Simulation summary

Within PBEsol+D3(BJ), Ag₇AuSn [Imm2] is found to have a density of states within about 0.4 eV of the Fermi level of 0.275 states/eV per atom. The (001) surface of HfCrP [Pnma] (7.5 Å film) was studied in PBEsol, where its net moment equals 0.00 μB per atom. Within PBEsol, a neutral antimony vacancy (site 2 of 3) in In₃Al₄P₄Sb₃ [R3m] (42-atom cell) is found to have a density of states within about 0.4 eV of the Fermi level of 0.132 states/eV per atom. As substituting for S (site 5 of 8) in HgZn3S4 [Pm] (1 in 16) was studied in r²SCAN+rVV10 (remark: doubtful: the moment doesn't fit the electron count, so bands are partly filled on this k-mesh), where its net spin moment of the cell equals 0.555 μB and its largest spin moment on one atom equals 0.145 μB. A neutral Si vacancy (next to 3 C and 1 Ge) in Ge5Si5C2 [P3m1] (36-atom cell, from the pure elements) was studied in PBEsol (remark: doubtful), where its defect formation energy equals 0.60 eV. Within PBEsol, ZrRhZnIn [F4̄3m] (remark: without LO-TO splitting) is found to have a top optical phonon of 197 cm⁻¹. A slab model of the (101) surface of Fe₃Pt₂Pd (about 10 Å thick ({301} on the underlying tetragonal axes)) was studied in HSE06, where its work function equals 4.34 eV. A magnesium substitutional on silicon (site 3 of 5) in SiGe [Pmm2] (1 in 16) was studied in r²SCAN, where its lattice constant a equals 3.914 Å, its lattice constant b equals 15.92 Å, its lattice constant c equals 5.589 Å, its mean distance from the doped site to its 4 nearest neighbours equals 2.619 Å and its change in volume per atom equals 1.924 %. A (110) film of WCr3 (about 8 Å thick) was studied in LDA, where its work function equals 5.07 eV. Within r²SCAN, a neutral W-on-Mn antisite in Ca2MnWO6 [P21/c] (40-atom cell) (remark: not the ground state) is found to have a mean outward shift of the defect site's first shell of neighbours of -0.092 Å and a largest shift of a host atom of 0.125 Å. The (101) surface of TiBi₄ [P4/mcc] (8.9 Å film) was studied in r²SCAN, where its work function equals 4.18 eV. Li substituting for Bi in rhombohedral BiFeO3 [R3c] (1 in 8) was studied in PBEsol, where its net spin moment of the cell equals 2 μB and its largest spin moment on one atom equals 3.461 μB. A tellurium substitutional on sulfur (next to 2 Sn and 1 Zr) in ZrSn₃S₄Se₄ [C2/m] (1 in 8) was studied in LDA (remark: doubtful: it includes the strain energy of another functional's geometry), where its substitution energy equals 0.84 eV. Ru₆Cu₂IrCo₆ [Cm] was studied in GAM (remark: not the ground state), where its theoretical band gap equals 0.00 eV. MgTl₂Cl₄ [C2/m] was studied in PBEsol (remark: without LO-TO splitting), where its top optical phonon equals 282 cm⁻¹. MgSc₂Au₄In [R3̄m] was studied in SOGGA, where its density of states within about 0.2 eV of the Fermi level equals 0.474 states/eV per atom. Within N12, Hf₂Pt₃ [I4/mmm] is found to have a density of states within about 0.2 eV of the Fermi level of 0.482 states/eV per atom. The (112̄0) surface of Hf₂ZrSiC₄ [P3m1] (3.5 Å film) was studied in PET-OMat-S (machine-learned potential), where its surface energy equals 1.42 J/m². Within HSE06, the (112̄0) surface of Fe₂CoNi₃ [P3̄m1] (3.7 Å film) (remark: doubtful: the cells may be in different spin or electronic states, so their differences needn't come from the stated change) is found to have a net moment of 1.84 μB per atom. YAg2Si2 [I4/mmm] was studied in MS-PBEl, where its density of states within about 0.4 eV of the Fermi level equals 0.224 states/eV per atom. MnPtGe [P6̄m2] was studied in MS-B86bl, where its net moment equals 1.26 μB per atom. In the lab, MnPtGe (P-62c) shows a saturation moment per atom of 1.1 μB (powder, 1.8 K, SQUID magnetometry). The (110) surface of Nb₂Ti₃C₅ [C2/m] (8.7 Å film) was studied in PBEsol, where its density of states within about 0.2 eV of the Fermi level equals 0.329 states/eV per atom. HfZrCTe [P3̄m1] was studied in r²SCAN+SOC (remark: doubtful: it includes the strain energy of another functional's geometry), where its energy of formation equals -1.02 eV per atom. Au4GaSnSb2 [I4/mmm] was studied in HSE06 (remark: doubtful), where its density of states within about 0.2 eV of the Fermi level equals 0.426 states/eV per atom.